DFT results

r²SCAN gives WNi5PtCu5 (Cm, #8) a density of states within about 0.4 eV of the Fermi level of 0.577 states/eV per atom.

r²SCAN predicts that Nb3CoNi2Si3 (P3m1, #156) has a formation energy of -0.23 eV per atom.

PET-OMat-S (machine-learned potential) predicts that CrCo4Ga3 (P4/mmm, #123) has a formation energy of -0.17 eV per atom.

PET-OMat-S+D3(BJ) (machine-learned potential) predicts that krypton (Kr) (Fm-3m, #225) (at 6 GPa) has a volume of 32.5 Å³ per atom.

HSE gives copper cadmium germanium selenide (Cu2CdGeSe4) (P1, #1) (remark: doubtful: it includes the strain energy of another functional's geometry) an energy relative to the I-42m order of 17.24 meV/atom.

MACE-MPA-0 (machine-learned potential) gives Al6N2P3As (P3m1, #156) an elastic constant C44 of 36.93 GPa, a Poisson's ratio (Hill average) of 0.330, a Vickers hardness (empirical estimate) of 5.838 GPa, a longitudinal speed of sound in a polycrystal of 7.337 km/s, a transverse speed of sound in a polycrystal of 3.698 km/s and an elastic Debye temperature of 475.4 K.

BLYP predicts that CrZrN2 (C2/m) (spins up-up-down) has a net magnetic moment of 0.21 μB per atom.

rVV10 predicts that C6Br6 (P21/c) (+1.5% biaxial strain in the (100) plane, other dimensions held) has a hole mass (harmonic mean over directions) of 1.934 m_e.

GGA-PBEsol gives Cu3Co2PtNi2 (Fmmm, #69) a volume of 11.5 Å³ per atom.

MS-B86bl gives gallium(III) sulfide (Ga2S3) (R-3m, #166) (at 6 GPa) a calculated band gap of 0.00 eV. Measurements on Ga2S3 (Cc) at ambient pressure find a band gap of 3.4 eV.

MS2 predicts that lead(IV) sulfide (PbS2) (I4/mcm, #140) (remark: doubtful: it includes the strain energy of another functional's geometry) has a formation energy of -0.33 eV per atom.

DFT-LDA gives C26H8F4N4S2 (P21/c) (at 1.5 GPa) (remark: doubtful: the gap is so narrow that the bands may be inverted) a hole mass (harmonic mean over directions) of 3.573 m_e.

HSE gives europium dicarbide (EuC2) (C2/c, #15) a largest spin moment on one atom of 6.867 μB.

GGA-PBEsol gives Cs5AuO2Te (P4/mmm, #123) a volume of 37.7 Å³ per atom.

r²SCAN gives Co2Ni3Si10 (Immm, #71) a calculated band gap of 0.00 eV.

PET-OMat-S (machine-learned potential) predicts that Ni8Sb2P (C2/m, #12) (remark: without LO-TO splitting) has a highest zone-center phonon frequency of 468 cm⁻¹.

r²SCAN gives TiFeSb (P6_3mc, #186) (remark: doubtful) a volume of 17.3 Å³ per atom.

GGA-PBEsol predicts that LuCoGaO4 (Cm, #8) (at 3 GPa) has a mean electron effective mass of 0.42 electron masses.

GGA-PBEsol predicts that MgCdZn2Se2S2 (Cm) has a mean electron effective mass of 0.14 electron masses.

HSE12s gives Hf2ZrTiN4 (Pmmm) a density of states within about 0.2 eV of the Fermi level of 0.289 states/eV per atom, a shear modulus (Hill average) of 181.0 GPa, a Young's modulus (Hill average) of 450.0 GPa, a Poisson's ratio (Hill average) of 0.243, a longitudinal speed of sound in a polycrystal of 7.176 km/s and a transverse speed of sound in a polycrystal of 4.182 km/s.

HSE predicts that YIn4 (P2_1/m, #11) has a volume of 25.1 Å³ per atom.

r²SCAN predicts that PbSiGe6 (I-4) has a density of states within about 0.2 eV of the Fermi level of 0.011 states/eV per atom.

CHGNet 0.3.0 (machine-learned potential) gives LaMoN3 (P2_1/m, #11) a volume of 17.1 Å³ per atom.

HSE predicts that MnHfSb2 (P-3m1, #164) has a net magnetic moment of 1.15 μB per atom.

mBJ predicts that wolframite-type MgWO4 (P2/c) (-0.75% uniaxial strain along [100]) has a mean electron effective mass of 3.04 electron masses.

DFT-LDA predicts that V2MoSe4Te2 (P-6m2, #187) has a calculated band gap of 0.00 eV.

r²SCAN gives Cs2LiInCl6 (Fm-3m, #225) a mean electron effective mass of 0.55 electron masses.

r²SCAN predicts that YSc2Ga3N6 (Cm, #8) has a calculated smallest direct gap of 1.576 eV.

GGA-PBEsol predicts that Cd3Zn8 (C2/m, #12) has a calculated band gap of 0.00 eV.

DFT-LDA gives calcium borophosphate (CaBPO5) (P3_221, #154) a volume of 10.2 Å³ per atom. In experiments on it, the volume is 10.65 Å³/atom (diffraction).

r²SCAN predicts that FeIr4Ni2Pd (Pm, #6) has a density of 16.24 g/cm³, a mean distance to the nearest neighbour of 2.609 Å, a lattice constant a of 4.576 Å, a lattice constant b of 2.701 Å, a lattice constant c of 8.859 Å and a β of the conventional cell of 101.7 °.

HSE gives FeCo4Ni (P6/mmm, #191) (remark: doubtful: it includes the strain energy of another functional's geometry) a formation energy of -0.01 eV per atom.